First-principles data

[r²SCAN+D3(BJ)] Te5Se7 in P1, +1% biaxial strain in the (001) plane: elastic strain energy = 0.742 meV atom⁻¹, average in-plane normal stress (+ tensile, − compressive) = 0.412 GPa
[WC] PbO, 2D slab: average electron effective mass = 0.38 m₀
[LDA] Fe in Im-3m, No. 229, Fmmm symmetry prior to relaxation: volume = 10.4 A^3/atom; vs experiment: volume 11.73 Å³/atom (diffraction)
[PBE] Hf4SO7 in P1, No. 1, +2% uniaxial deformation along [010], cell otherwise fixed (remark: doubtful): direction-averaged hole mass mh (harmonic mean) = 1.596 m₀
[PBE] BaMgGa4 in Pmmm (remark: without LO-TO splitting): ω_max(Γ) = 252 cm^-1
[PBE] Ca2FeNiO6 in P4/mmm, No. 123: net spin moment = 0.36 Bohr magnetons per atom
[LDA] K2NiF4-type Sr2MnO4, +3.38% [100]/[001] shear strain: net spin moment = 0.00 Bohr magnetons per atom
[MACE-MPA-0 (machine-learned potential)] Rb2SnBr4Cl2 in I4/mmm, No. 139: enthalpy of formation = -1.46 eV per atom
[HSE06] Rb2Cu2SeTe in P4mm, No. 99: calculated electronic band gap = 1.40 eV
[non-SCC DFTB (tight binding)] w-BN, +1.5% uniaxial deformation along [0001], cell otherwise fixed: elastic strain energy = 2.918 meV atom⁻¹, σ (uniaxial, tension positive) = 9.451 GPa
[PBE+D3(BJ)] SnVS4 in P-6m2, No. 187: enthalpy of formation = -0.51 eV per atom
[PBE] Cs3RbF4 in Cmmm, No. 65, [100] axis strained uniaxially by +1.5%: volume = 27.6 A^3/atom
[PBE] InGaP2 in P-4m2, No. 115, in the InGaAs2 lattice (remark: doubtful): Voigt–Reuss–Hill shear modulus = 31.58 GPa, modulus of elasticity (Hill average) = 72.64 GPa, elastic stiffness constant C11 = 78.44 GPa, elastic stiffness constant C12 = 7.04 GPa, elastic stiffness constant C13 = 17.62 GPa, elastic stiffness constant C33 = 69.86 GPa
[LDA] rutile NbO2: DOS near EF (about ±0.2 eV) = 0.498 states/eV per atom
[HSE06+D3(BJ)] SnZnO2 in Pm, No. 6, at 16 gigapascals: calculated electronic band gap = 0.00 eV
[PBEsol] YSc4InN6 in Cm, No. 8, -4.5% uniaxial deformation along [010], cell otherwise fixed (remark: doubtful: two programs disagree under PBEsol): elastic strain energy = 33.12 meV atom⁻¹